Computed values

NbRu2Zn [P4/mmm] by MS-PBEl (remark: doubtful: it includes the strain energy of another functional's geometry) → enthalpy of formation -0.28 eV/atom
Fe$_{4}$PtNi [P6/mmm] by DFT-PBEsol → enthalpy of formation 0.04 eV/atom
CaCdSi$_{2}$O$_{6}$ [P4/mmm], 1/1 superlattice by RPA@r2SCAN → enthalpy of formation -2.60 eV/atom
CuPtAl3 [P2/m], 1 + 1 superlattice by rev-vdW-DF2 (remark: doubtful: it includes the strain energy of another functional's geometry) → enthalpy of formation -0.59 eV/atom
W$_{2}$CoNi [I4/mmm] by hybrid DFT (HSE06) (remark: doubtful: it includes the strain energy of another functional's geometry) → enthalpy of formation 0.17 eV/atom
Pd$_{6}$SnPb [Fm-3m], 1/1 superlattice by DFT (r2SCAN) → enthalpy of formation -0.41 eV/atom
Mn$_{2}$SSe$_{2}$, two-dimensional crystal by rVV10 → enthalpy of formation -0.39 eV/atom
BaAu$_{2}$Ga$_{2}$ [P4/nmm] by MACE-MPA-0 (machine-learned potential) → enthalpy of formation -0.59 eV/atom
PbSiGe$_{6}$C$_{2}$ [Pmm2], 2/2 superlattice by SevenNet-l3i5 (machine-learned potential) → enthalpy of formation 0.35 eV/atom
D019 Ti$_{3}$Al by DFT (r2SCAN) → enthalpy of formation -0.31 eV/atom [experiment: formation enthalpy -23.5 kcal/mol, or -0.255 eV/atom (298 K)]
Cu$_{3}$AsS$_{4}$ [P-43m] by MACE-MPA-0 (machine-learned potential) → enthalpy of formation -0.20 eV/atom [experiment: Cu3AsS4 (Pmn21): formation enthalpy -172.2 kJ/mol (powder, 298 K, EMF)]
LaZrMn$_{4}$ [F-43m], 1/1 superlattice by DFT-PBEsol → enthalpy of formation 0.13 eV/atom
LuTi$_{2}$Ir$_{2}$ [I4/mmm] by hybrid DFT (HSE06) (remark: doubtful: it includes the strain energy of another functional's geometry) → enthalpy of formation -0.93 eV/atom
Nb$_{2}$Co$_{2}$Ga [P4/mbm] by DFT (r2SCAN) → enthalpy of formation -0.18 eV/atom
Ta3Ti3Ge2 [R-3], 2 + 2 superlattice by DFT-PBEsol → enthalpy of formation -0.33 eV/atom
Mg2LiY [P4/mmm], 1 + 1 superlattice by WC → enthalpy of formation -0.05 eV/atom